Simulation summary

## FeB-type titanium monosilicide (001), 7.4 Å slab
DFT (LDA) results
density of states within about 0.2 eV of the Fermi energy: 1.036 states/eV per atom

## hcp lithium (0001), 7.6 Å slab
DFT (PBE) results
density of states within about 0.2 eV of the Fermi energy: 0.529 states/eV per atom

## rhombohedral BaZrPI (112̄0) (R3m), 4.1 Å slab
DFT (PBEsol) results
density of states within about 0.2 eV of the Fermi energy: 1.167 states/eV per atom

## PtNiGeSi, thin (110)-oriented layer, film thickness ca. 7 Å, Miller indices {110} in the underlying tetragonal lattice, V substitution at the outermost Ge positions
DFT (PBE) results
density of states within about 0.2 eV of the Fermi energy: 0.803 states/eV per atom
spin polarisation of the electronic states near the Fermi level: 22.85 %
highest spin magnetic moment among all atomic sites: 1.093 μ_B

## WMo₂Si₆, thin (001)-oriented layer, film thickness ca. 10 Å, Miller indices {100} in the underlying tetragonal lattice, Ti substitution at the outermost Mo positions
AM05 results
density of states within about 0.2 eV of the Fermi energy: 0.575 states/eV per atom
spin polarisation of the electronic states near the Fermi level: 10.42 %
highest spin magnetic moment among all atomic sites: 0.264 μ_B

## fct CoPt (110), 9.4 Å slab
DFT (PBEsol) results
density of states within about 0.2 eV of the Fermi energy: 1.427 states/eV per atom
highest spin magnetic moment among all atomic sites: 2.003 μ_B

## orthorhombic chromium tantalate (100) (Cmmm), 9.7 Å slab
DFT (PBEsol) results
density of states within about 0.2 eV of the Fermi energy: 0.400 states/eV per atom
spin polarisation of the electronic states near the Fermi level: 69.24 %
highest spin magnetic moment among all atomic sites: 2.390 μ_B

## L10 iron platinum
WC results
density of states within about 0.2 eV of the Fermi energy: 0.637 states/eV per atom
mean carrier speed at the Fermi energy: 5.202 10⁵ m/s
spin polarisation of the electronic states near the Fermi level: -33.33 %
highest spin magnetic moment among all atomic sites: 2.866 μ_B
expt.: ordered moment = 2.8 μB (for Fe, by neutron diffraction, on a bulk sample)

## gallium antimonide, thin (100)-oriented layer, approximately 11 Å thick
rev-vdW-DF2 results
density of states within about 0.2 eV of the Fermi energy: 0.361 states/eV per atom

## orthorhombic TiVSi₄ (010) (Amm2), 5.2 Å slab
DFT (PBEsol) results
density of states within about 0.2 eV of the Fermi energy: 0.728 states/eV per atom

## gamma-TiCu (001), 5.9 Å slab
DFT (PBEsol) results
density of states within about 0.2 eV of the Fermi energy: 2.369 states/eV per atom

## trigonal CoAuAl₃ (112̄0) (P3m1), 8.2 Å slab
DFT (PBE) results
density of states within about 0.2 eV of the Fermi energy: 0.410 states/eV per atom

## trigonal Ti₂CN (112̄0) (P3̄m1), 9.0 Å slab
DFT (PBE) results
density of states within about 0.2 eV of the Fermi energy: 0.606 states/eV per atom

## orthorhombic ZrMoIr₂Si₂ (100) (Pmn2₁), 3.8 Å slab
DFT (LDA) results
density of states within about 0.2 eV of the Fermi energy: 0.822 states/eV per atom

## Ta4NbC5 (C2/m), (100) surface, 13.7 Å film
DFT (r2SCAN) results
density of states within about 0.2 eV of the Fermi energy: 0.250 states/eV per atom

## vanadium dioxide(B) (C2/m), (001) facet, 18.5 Å slab
DFT (r2SCAN) results
density of states within about 0.2 eV of the Fermi energy: 0.327 states/eV per atom
spin polarisation of the electronic states near the Fermi level: 100 %
highest spin magnetic moment among all atomic sites: 1.015 μ_B